Formula & Symmetry & Case & Method & Result & experiment \\
\hline
alpha-iron & - & - & DFT (LDA) & elastic modulus C$_{12}$ 199.6 GPa; elastic modulus C$_{44}$ 152.7 GPa; maximum site-projected spin moment 1.919 μB; ν (Hill average) 0.298; polycrystalline longitudinal sound velocity 6.795 km s⁻¹; polycrystalline shear wave velocity 3.645 km s⁻¹ & C12 = 141 GPa (α, single crystal), C44 = 117 GPa (single crystal, 298 K), ordered moment = 2.22 μB (bcc, for Fe, polarised neutron diffraction), Poisson's ratio = 0.291 (bcc), longitudinal speed of sound = 5.95 km/s (polycrystal, 295 K), transverse speed of sound = 3.11 km/s (polycrystal, 300 K) \\
Ni (nickel) & Fm$\bar{3}$m & initial structure: Fmmm & DFT-r2SCAN & elastic modulus C$_{12}$ 181.8 GPa; elastic modulus C$_{44}$ 146.3 GPa; maximum site-projected spin moment 0.721 μB; energy relative to the face-centred cubic (fcc) structure 0.00 meV/atom; ν (Hill average) 0.296; polycrystalline longitudinal sound velocity 6.309 km s⁻¹ & C12 = 147.3 GPa (fcc), C44 = 124.2 GPa (single crystal, 300 K), ordered moment = 0.6 μB (for Ni, reduced to saturation at 0 K), Poisson's ratio = 0.31 (polycrystal, 295 K), longitudinal speed of sound = 6.04 km/s (polycrystal, 295 K) \\